Formula & Space group & Theory & Remark & Volume [Å³ per atom] & experimental value \\
\hline
Ni2In3 & P-3m1 & LDA & - & 16.9 & volume 17.65 Å³/atom (diffraction) \\
SiGe2N4 & Imma, No. 74 & PBEsol & - & 9.4 & - \\
Ga2AlP3 & I-4m2 & PBEsol & - & 20.2 & - \\
LiBiBa6N2 & P-6m2, No. 187 & SevenNet-0 (machine-learned potential) & - & 38.0 & - \\
B2AsSb & R3m, No. 160 & PBE & - & 16.2 & - \\
Ru4Co2CuNiAl4 & C2/m, No. 12 & LDA & doubtful & 12.0 & - \\
NaHgH3 & Pm-3m, No. 221 & PET-MAD-S 1.6 (machine-learned potential) & - & 12.4 & - \\
InGaO3 & R3c, No. 161 & PBEsol & - & 11.1 & InGaO3 (P63/mmc): volume 11.42 Å³/atom (diffraction) \\
LaSiGeNbO8 & I-4m2, No. 119 & r2SCAN & - & 12.2 & - \\
Ga3Al3As3Sb2P & P31m & WC & - & 24.3 & - \\
NaLiTaNbO6 & R3, No. 146 & MACE-MPA-0+D3(BJ) (machine-learned potential) & - & 11.5 & - \\
γ-TiCu & P4/nmm, No. 129 & MACE-MPA-0 (machine-learned potential) & - & 14.4 & volume 14.22 Å³/atom (diffraction) \\
Mg2SnO4 & Pbam & PET-OMat-S (machine-learned potential) & - & 11.5 & - \\
NiRu3Al4 & Im-3m, No. 229 & PET-OMat-S (machine-learned potential) & - & 13.2 & - \\
SnGe3Si8 & Cm, No. 8 & PBE & - & 22.3 & - \\
Ga4PN2As & Pmm2, No. 25 & MACE-MPA-0 (machine-learned potential) & - & 16.6 & - \\